Simulation summary

Al2PSb (space group P-4m2) by LDA → directional harmonic mean hole mass ⟨1/mh*⟩⁻¹ 0.236 m0
TaRu3 (space group Pm-3m) by PBEsol → electronic density of states near the Fermi level (within about 0.2 eV) 1.109 states/eV per atom, Fermi-surface average of vF 4.753 10⁵ m/s, modulus of rigidity (Hill average) 149.1 GPa, E_VRH 384.9 GPa, elastic stiffness coefficient c11 445.4 GPa, elastic stiffness coefficient c12 236.5 GPa
CaZn5 (space group P6/mmm), on the lattice of YZn5 by PBEsol → electronic density of states near the Fermi level (within about 0.2 eV) 0.338 states/eV per atom
KO3Br (space group R3m) by LAK → cell volume per atom 16.6 Å³ per atom; vs observed: volume = 16.95 Å³/atom (diffraction)
β-cristobalite-type GeO2 (space group I-42d) by PBEsol → elastic stiffness coefficient c33 46.97 GPa, elastic stiffness coefficient c44 16.68 GPa, Voigt-Reuss-Hill Poisson ratio ν_VRH 0.235, polycrystalline P-wave velocity 3.696 km s⁻¹, polycrystalline shear wave velocity 2.174 km s⁻¹, θD from the mean sound velocity 284.0 K; vs observed: GeO2 (amorphous): Poisson's ratio = 0.214 (glass), longitudinal speed of sound = 3510 m/s, or 3.51 km/s, transverse speed of sound = 2.21 km/s (290 K), Debye temperature = 309 K (low-temperature limit)
TaNbN (space group P4/nmm) by r2SCAN → electronic density of states near the Fermi level (within about 0.2 eV) 0.531 states/eV per atom, modulus of rigidity (Hill average) 114.4 GPa, E_VRH 300.7 GPa, elastic stiffness coefficient c11 459.6 GPa, elastic stiffness coefficient c12 170.7 GPa, elastic stiffness coefficient c13 191.5 GPa
CsCl-type TiRu, under an applied pressure of 9 GPa by r2SCAN (remark: without LO-TO splitting) → highest-frequency Γ mode without LO–TO splitting 249 cm^-1
Mg2ZnO3 (space group I4/mmm), (001) plane strained biaxially by +2.25% by PBEsol → bulk modulus K 147 GPa